Simulation summary

[PET-OMAD-S (machine-learned potential)] monoclinic La4O4SeS (C2/m, No. 12): volume = 20.0 Å³/atom
[PBEsol] cubic TaNb (Pm-3m, No. 221): volume = 17.6 Å³/atom
[GFN1-xTB (tight binding)] zincblende GaAs (F-43m, No. 216): volume = 24.1 Å³/atom [observed: volume 22.59 Å³/atom (diffraction)]
[r2SCAN] tetragonal Zr2Ni (I4/mcm, No. 140): volume = 18.3 Å³/atom [observed: volume 18.32 Å³/atom (diffraction)]
[GFN1-xTB (tight binding)] In2PAs (P-4m2): volume = 27.2 Å³/atom
[PBEsol] Li3As (Fm-3m): volume = 14.3 Å³/atom [observed: Li3As (P63/mmc): volume 16.27 Å³/atom (diffraction)]
[PBEsol] Cu (Fm-3m), +0.8% biaxial strain in the (001) plane: volume = 11.3 Å³/atom [observed: unstrained Cu (Fm-3m): volume 11.60 Å³/atom (diffraction)]
[MS2] fcc Au: volume = 16.9 Å³/atom [observed: volume 16.96 Å³/atom (diffraction)]
[PET-OMat-S (machine-learned potential)] kotulskite (PdTe) (P6_3/mmc, No. 194), -1.2% [0001] uniaxial strain: volume = 21.9 Å³/atom [observed: unstrained PdTe (P63/mmc): volume 21.17 Å³/atom (diffraction)]
[LDA] gray antimony (Sb), P = 2 GPa: volume = 27.8 Å³/atom [observed: Sb (R-3m) at ambient pressure: volume 30.21 Å³/atom (299 K, diffraction)]
[PBEsol] rhombohedral NaN3: volume = 14.6 Å³/atom
[RPBE] trigonal BAlP2 (P3m1, No. 156): volume = 16.5 Å³/atom
[PET-OMAD-S (machine-learned potential)] ZrV2B6 (R-3m): volume = 8.5 Å³/atom
[PBEsol] cubic RhGa (P2_13, No. 198): volume = 13.9 Å³/atom [observed: RhGa (Pm-3m): volume 13.55 Å³/atom (diffraction)]
[r2SCAN] hexagonal AgScO2 (P6_3/mmc, No. 194): volume = 13.9 Å³/atom
[PBE] tetragonal YNi2B2C (I4/mmm, No. 139): volume = 10.9 Å³/atom
[PBEsol] HfMoSi4 (P4/mmm): volume = 14.4 Å³/atom
[PBEsol] MgBe2N2 (P-3m1), -1% uniaxial strain along [0001]: volume = 7.6 Å³/atom [observed: unstrained MgBe2N2 (P-3m1): volume 7.70 Å³/atom (diffraction)]
[r2SCAN] rhombohedral LiO3Br (R3m, No. 160): volume = 16.1 Å³/atom
[PET-MAD-S 1.6 (machine-learned potential)] tetragonal NbAl (I4_1/amd, No. 141): volume = 16.7 Å³/atom
[PET-MAD-S 1.6 (machine-learned potential)] cubic GaSb, +0.75% [111] uniaxial strain: volume = 29.0 Å³/atom
[PBEsol] tetragonal NbGeSb (P4/nmm, No. 129): volume = 18.7 Å³/atom
[PET-OMat-S (machine-learned potential)] wurtzite BP (P6_3mc, No. 186): volume = 11.8 Å³/atom [observed: BP (F-43m): volume 11.68 Å³/atom (diffraction)]
[MACE-MPA-0 (machine-learned potential)] rocksalt BaTe, +1.5% [110] uniaxial strain: volume = 44.7 Å³/atom [observed: unstrained BaTe (Fm-3m): volume 42.62 Å³/atom (diffraction)]
[PBE+D3] α-CaF2, biaxial ε∥ = -1%, (111) plane: volume = 13.8 Å³/atom [observed: unstrained CaF2 (Fm-3m): volume 13.58 Å³/atom (diffraction)]
[MS2] A15 V3Sn: volume = 14.9 Å³/atom [observed: volume 15.39 Å³/atom (diffraction)]
[PBEsol] β-HgS (F-43m): volume = 25.5 Å³/atom [observed: volume 25.05 Å³/atom (diffraction)]
[r2SCAN] β-cristobalite SiO2 (I-42d, No. 122), biaxial ε∥ = +1.5%, (001) plane: volume = 15.4 Å³/atom [observed: unstrained SiO2 (P3221): volume 12.55 Å³/atom (diffraction)]
[MACE-MPA-0 (machine-learned potential)] zincblende CdTe (F-43m, No. 216), +0.8% [110] uniaxial strain: volume = 36.9 Å³/atom [observed: unstrained CdTe (F-43m): volume 34.01 Å³/atom (diffraction)]
[PBEsol] WC-type NbN (P-6m2, No. 187), biaxial ε∥ = +2%, (11-20) plane: volume = 11.0 Å³/atom [observed: unstrained NbN (P-6m2): volume 10.44 Å³/atom (diffraction)]
[PBEsol] tetragonal HgH2 (P4_2/mnm, No. 136): volume = 14.6 Å³/atom
[PBEsol] AlB2N2P (P3m1), -1.5% biaxial strain in the (0001) plane: volume = 9.3 Å³/atom